Simulation summary

HgPbSeTe (space group R3m) / DFT (PBEsol) / calculated density: 6.872 g/cm^3 / average nearest-neighbour interatomic distance: 2.787 Å / a-axis length: 4.640 Å / c: 23.89 Å / average Pb-site bond length (4 nearest neighbors): 2.987 Å
TiP-type HfP (space group P63/mmc) / DFT (PBE) (remark: doubtful: the average over energy may be far from the value at the Fermi level itself, and can even change the other way) / N(E) within ~0.2 eV of E<sub>F</sub>: 0.249 states/eV per atom
O<sub>6</sub>PbSnTiZr (space group Imm2), (001)-plane biaxial strain: +1.2% / DFT (r2SCAN) / direction-averaged hole mass m<sub>h</sub> (harmonic mean): 0.643 mₑ / strain energy per atom: 1.839 meV/atom / mean biaxial stress (tension positive): 2.054 GPa
BN (space group Fmm2), -2.4% [100] uniaxial strain / DFT (LDA) / atomic volume: 8.7 Å³ per atom; vs experiment: unstrained BN (F-43m): volume = 5.91 Å³/atom (diffraction)
K2NiF4-type F<sub>4</sub>K<sub>2</sub>Mn, (001)-plane biaxial strain: +1% / PBE+U / net magnetization: 0.00 μB/atom
V3As2Se3 (space group P-62m), +4.5% shear strain between [0001] and [1-100] / DFT (PBEsol) (remark: not the ground state) / N(E) within ~0.2 eV of E<sub>F</sub>: 0.773 states/eV per atom / spin polarization near the Fermi level: 40.44 % / maximum site-projected spin moment: 0.966 μB / strain energy per atom: 1.941 meV/atom / shear stress σ<sub>s</sub>: 0.860 GPa
rh-In<sub>2</sub>O<sub>3</sub>, +3.6% (0001) biaxial strain, out-of-plane dimension fixed / LAK / computed E<sub>g</sub>: 1.28 eV; vs experiment: unstrained In2O3 (corundum type, R-3c): band gap = 3.0 eV (approximate)
CNNbZr (space group P4/mmm), -0.5% [100] uniaxial strain / DFT (r2SCAN) / total density of states (TDOS) at E<sub>F</sub>: 0.341 states/eV per atom / Fermi velocity averaged over the Fermi surface: 8.155 10⁵ m/s